Simulation summary

When PtZn2 (I4/mmm) is calculated with PET-MAD-S 1.6 (machine-learned potential), the V/N is 14.5 Å³ per atom.
When Ga4C3 (R-3m) (-0.8% biaxial strain in the (0001) plane) is calculated with hybrid DFT (HSE06), the ε⊥ (normal to the (0001) plane) is 0.365 %.
We ran DFT (r2SCAN) on Cd3SnTe4 (I-42m) and found that its calculated lowest direct band-gap energy E_dir is 1.700 eV.
When La2Zn2AsSbO2 (P4mm) (biaxially strained by +2.4% in the (001) plane, cell otherwise fixed) is calculated with DFT (r2SCAN), the strain energy is 13.23 meV/atom and the half-trace of the in-plane stress tensor (compression negative) is 4.142 GPa.
We ran DD-RSH-CAM on ordered Mg0.75Zn0.25O (P4/mmm) and found that its calculated lowest direct band-gap energy E_dir is 6.973 eV.
We ran HISS on HfPd6Cd (P4/mmm) and found that its average DOS within approximately ±0.2 eV of the Fermi level is 0.239 states/eV per atom.
We ran DFT (PBEsol) on Ta4CN (P-3m1) and found that its basal-plane ρλ is 12.13 10⁻¹⁶ Ω m², its ρ0λ along c is 9.761 10⁻¹⁶ Ω m², its νH is 0.286, its polycrystalline P-wave velocity is 5.501 km/s, its speed of sound (shear waves, polycrystal) is 3.012 km/s and its Debye temperature from elastic constants is 421.1 K.
When CaCo2B2O (I4/mmm) is calculated with DFT (r2SCAN), the average DOS within approximately ±0.4 eV of the Fermi level is 0.211 states/eV per atom and the highest Gamma-point phonon wavenumber of the calculated cell is 618.6 cm^-1.
When BaMg3 (P63/mmc) is calculated with DFT (LDA) (remark: doubtful: it includes the strain energy of another functional's geometry), the E_form is 0.02 eV per atom.
We ran DFT (PBEsol) on La3Ge (I4/mmm) and found that its average DOS within approximately ±0.2 eV of the Fermi level is 1.180 states/eV per atom, its Fermi velocity averaged over the Fermi surface is 4.193 10⁵ m/s, its Voigt–Reuss–Hill shear modulus is 14.73 GPa, its Hill-averaged Young's modulus is 40.12 GPa, its C11 is 67.16 GPa and its C12 is 65.23 GPa.
We ran DFT (r2SCAN) on HfNiCuIn (F-43m) (-1% equibiaxial strain in (001)) and found that its calculated band gap is 0.00 eV.
When ordered MgS0.6Se0.2Te0.2 (Imm2) (at a pressure of 0.5 GPa) is calculated with DFT (r2SCAN), the V/N is 25.1 Å³ per atom.
When MgSn5 (P-6m2) is calculated with DFT (PBEsol), the E_form is -0.03 eV per atom.
We ran r2SCAN+rVV10 on MnCd3Se4 (P-42m) (remark: doubtful: it includes the strain energy of another functional's geometry) and found that its E_form is -0.77 eV per atom.
We ran hybrid DFT (HSE06) on GaAl2P3 (Immm) (remark: without LO-TO splitting) and found that its top zone-centre optical mode is 304 cm^-1.
When Sc3InGa2N6 (P3m1) is calculated with BLYP, the hole effective mass mh* harmonically averaged over directions is 0.512 m_e.
When WCoPt (Imm2) (-1% [010] uniaxial strain) is calculated with hybrid DFT (HSE06), the V/N is 13.5 Å³ per atom.
We ran DFT (LDA) on Hf2N2S (Immm) (-1.2% [010] uniaxial strain) and found that its V/N is 15.8 Å³ per atom.
We ran PET-OMat-S+D3(BJ) (machine-learned potential) on Rb4SeTe (R-3m) (-2.4% biaxial strain in the (11-20) plane) and found that its V/N is 45.2 Å³ per atom.
When AlBNP (Pmm2) (-1.2% uniaxial strain along [001]) is calculated with PET-MAD-S 1.6 (machine-learned potential) (remark: doubtful: it relaxed to a cell whose proportions differ from the given one's by over 8%), the strain energy is 0.937 meV/atom and the tension-positive uniaxial stress is -2.314 GPa.
We ran hybrid DFT (HSE06) on MnO (P63mc) (remark: not the ground state) and found that its V/N is 13.7 Å³ per atom. When MnO (Fm-3m) is measured, the volume is 10.98 Å³/atom (diffraction).
When LaNi3ZnAl (P2/m) is calculated with MACE-MPA-0 (machine-learned potential) (remark: without LO-TO splitting), the top zone-centre optical mode is 300 cm^-1.
We ran DFT (PBEsol) on YMoN3 (P21/m) and found that its V/N is 15.1 Å³ per atom.
We ran DFT (LDA) on RbAsS2 (Cc) (+2% equibiaxial strain in (010)) and found that its strain energy is 3.479 meV/atom and its half-trace of the in-plane stress tensor (compression negative) is 0.905 GPa.
When Zr2CuPdAl2 (C2/m) is calculated with DFT (PBEsol), the Debye temperature from elastic constants is 419.2 K.
We ran DFT (r2SCAN) on CaZn3SSe3 (P3m1) and found that its CBM effective mass is 0.17 m_e.
We ran DFT (PBEsol) on B6N5As (Pmm2) and found that its V/N is 6.9 Å³ per atom.
We ran WC on ScInGaAl (Pmmm) and found that its average DOS within approximately ±0.2 eV of the Fermi level is 0.437 states/eV per atom.
We ran LDA+SOC on SrReF6 (R-3) and found that its net spin moment is 0.35 μ_B/atom.
We ran HSEsol on InAu2Sb (R-3m) (+2.4% [1-100] uniaxial strain) and found that its calculated band gap is 0.00 eV.
When ordered InSi0.5Ge0.5S3 (Cm) is calculated with rVV10, the Voigt–Reuss–Hill shear modulus is 14.69 GPa, the Hill-averaged Young's modulus is 38.51 GPa, the highest Gamma-point phonon wavenumber of the calculated cell is 528.7 cm^-1, the formation energy referenced to the C2/m phases of InGeS3 and InSiS3 is 3.228 meV/atom and the νH is 0.311.
We ran rVV10 on TiReS3Se (P3m1) (remark: without LO-TO splitting) and found that its top zone-centre optical mode is 382 cm^-1.